Mn3FeNi2 (space group P4/mmm); MACE-MPA-0 (machine-learned potential); K_0: 140 GPa
rock-salt ZnS; DFT-PBEsol; volume: 15.8 Å^3/atom [lab value: ZnS (16-layer polytype, P63mc): volume 19.78 Å³/atom (diffraction)]
As4Te3 (space group R-3m), +1.6% biaxial strain in the (0001) plane; DFT-r2SCAN; volume: 26.7 Å^3/atom
C2H4S2 (space group Pna21), at 4.5 GPa; r2SCAN+D4; volume: 10.7 Å^3/atom
Co6NiGe2Si2 (space group P3m1); DFT-PBEsol; volume: 11.3 Å^3/atom
Rh (space group R-3m), at 4.5 GPa; DFT-r2SCAN; DOS within ~0.2 eV of E_F: 1.452 states/eV per atom; Fermi velocity averaged over the Fermi surface: 4.186 10⁵ m/s
ZrPdPtTl (space group F-43m); OFR2; volume: 18.0 Å^3/atom
TaRhCo4 (space group F-43m); DFT-HSE06 (remark: doubtful; without LO-TO splitting); highest-frequency Γ mode without LO–TO splitting: 364 cm^-1
TiNbSn2As2 (space group P4mm), (001) plane strained biaxially by +1.5%; BEEF-vdW; volume: 20.9 Å^3/atom
RbCo3O6 (space group C2/m); DFT (LDA); magnetic moment: 0.20 Bohr magnetons per atom
ZnSiO3 ilmenite, (10-10) plane strained biaxially by +1%; HSE06+BSE; index of refraction at 589 nm (excitons included): 1.937 [lab value: unstrained ZnSiO3 (amorphous): refractive index 1.65 (at 589 nm)]
CaV3O8 (space group C2/m); SevenNet-0 (machine-learned potential); lowest zone-centre optic mode frequency (negative when imaginary): -92.69 cm^-1